At the GGA-PBEsol level, Al2AsSb (space group R3m, rhombohedral) (+3% uniaxial strain along [0001]) shows a volume of 26.4 Å³/atom. According to DFT-LDA, C4F12P2 (space group P-1) (remark: doubtful) has an electron effective mass of 3.84 m_e. At the SCAN+rVV10 level, CdGeSe2 (space group P4/mmm, tetragonal) shows a density of states within about 0.2 eV of the Fermi level of 0.082 states/eV per atom. According to r²SCAN, ZnCd4Mg2S7 (space group R3m, rhombohedral) has a lowest optical phonon at the zone centre (negative if imaginary) of 25.59 cm⁻¹, a mean lattice thermal conductivity at 300 K of 8.419 W/(m K), a lattice thermal conductivity across the c axis at 300 K of 9.491 W/(m K) and a mean lattice thermal conductivity at 300 K with a single isotope of each element of 8.722 W/(m K). At the r²SCAN level, n = 2 Ruddlesden–Popper Ti2Sr3O7 (-1.6% biaxial strain in the (001) plane) shows a strain normal to the (001) plane of 1.107 %. At the HSE level, WRb3O3F3 (space group R3, rhombohedral) (remark: without LO-TO splitting) shows a highest zone-center phonon of 941 cm-1. At the MS1 level, LiMgVO4 (space group Cmcm) shows a volume of 10.8 Å³/atom. Experimentally, LiMgVO4 (Cmcm) has a volume of 10.80 Å³/atom (293 K, diffraction). According to HSE, Al4GaInN4P2 (space group Cm, monoclinic) has a volume of 14.4 Å³/atom. At the mBEEF level, PbLiNaGeS4 (space group I-4, tetragonal) shows a calculated band gap of 2.64 eV. According to GGA-PBEsol, Pt3Al (space group P-6m2) has a resistivity at 300 K of 6.0 μΩ cm. At the r²SCAN+D4 level, Hg4ZnSSeTe3 (space group Cm, monoclinic) shows a formation energy of -0.29 eV/atom. According to r²SCAN, SnGeSi6 (space group Pmm2, orthorhombic) (+4.5% shear strain between [010] and [001]) has an energy relative to the unstrained cell of 9.672 meV/atom and a shear stress of 3.123 GPa.